DFT results

[PBEsol] Y3NiAl3 in P-1, Co substituting for Ni, 1 in 4: density of states within about 0.4 eV of the Fermi energy = 0.841 states/eV per atom
[optPBE-vdW] tetragonal Ni4Pd5Co4 in I4/m, tetragonal: density of states within about 0.4 eV of the Fermi energy = 1.201 states/eV per atom, spin polarization around the Fermi energy = -66.42 %, largest on-site spin moment = 1.839 μB
[HSE06] rhombohedral BiLa3O in R-3m, rhombohedral, Ge_Bi, 1 out of 7: energy of substitution = 0.44 eV
[HSE06] (001)-oriented tetragonal Pt4BaB4 surface in I4/m, tetragonal, film 3.5 angstroms in thickness: calculated bandgap = 0.00 eV
[PBEsol] orthorhombic PdRh5Se8 in F222, orthorhombic, I_Se (next to 1 Pd and 3 Rh), 1 out of 16: density of states within about 0.4 eV of the Fermi energy = 0.532 states/eV per atom
[HSE06] (11-20)-oriented rhombohedral Al4AgYGe2 surface in R-3m, rhombohedral, film 6.3 angstroms in thickness: ionization potential = 4.16 eV
[PET-MAD-S 1.6 (machine-learned potential)] rhombohedral CaLi4Sb2 in R-3m, rhombohedral: stiffness matrix element C44 = 19.58 GPa, ν (Hill average) = 0.172, vL (polycrystal) = 4.426 km/s, vt (polycrystal) = 2.787 km/s, elastic Debye temperature θD = 326.6 K
[HSE06] (111)-oriented cubic Ir3U surface in Pm-3m, cubic, film 9.2 angstroms in thickness (remark: doubtful: it includes the strain energy of another functional's geometry): surface energy per unit area = 2.38 J/m^2
[r2SCAN] monoclinic RbO2 in C2/c, monoclinic: volume = 18.9 Å³/atom [expt.: RbO2 (I4/mmm): volume 21.23 Å³/atom (diffraction)]
[optB86b-vdW] trigonal Hf2ScBa3O9 in P-3m1, trigonal, Va_Ba⁰ (site 1 of 2), 30-atom supercell: density of states within about 0.4 eV of the Fermi energy = 0.794 states/eV per atom
[LAK] cubic Al16Ru7Ti6 in Fm-3m, cubic, Va_Ru⁰ (site 2 of 2), 29-atom supercell: density of states within about 0.4 eV of the Fermi energy = 0.629 states/eV per atom
[HSE12] tetragonal ZnSc2Y in P4/mmm, tetragonal, Mg_Zn, 1 out of 8: density of states within about 0.4 eV of the Fermi energy = 0.726 states/eV per atom
[HSE06] (10-11)-oriented rhombohedral Al4Pt2Ti surface in R-3m, rhombohedral, film 10.9 angstroms in thickness (remark: doubtful: it includes the strain energy of another functional's geometry): surface energy per unit area = 1.84 J/m^2
[HSE06+D3] monoclinic Hf3S3Se2Te in Cm, monoclinic: unit-cell edge length a = 14.42 Å, b = 3.713 Å, c = 8.922 Å, crystallographic density Dx = 6.692 g cm⁻³, mean nearest-neighbor separation = 2.587 Å, β angle of the conventional unit cell = 107.6 °
[r2SCAN+D3(BJ)] trigonal Al2Ga6N7P in P3m1, trigonal, Va_Ga⁰ (site 4 of 6), 48-atom supercell: density of states within about 0.4 eV of the Fermi energy = 0.137 states/eV per atom
[optB88-vdW] (110)-oriented inverse Heusler CoFe2Si surface, film 3.9 angstroms in thickness: vacuum work function = 4.81 eV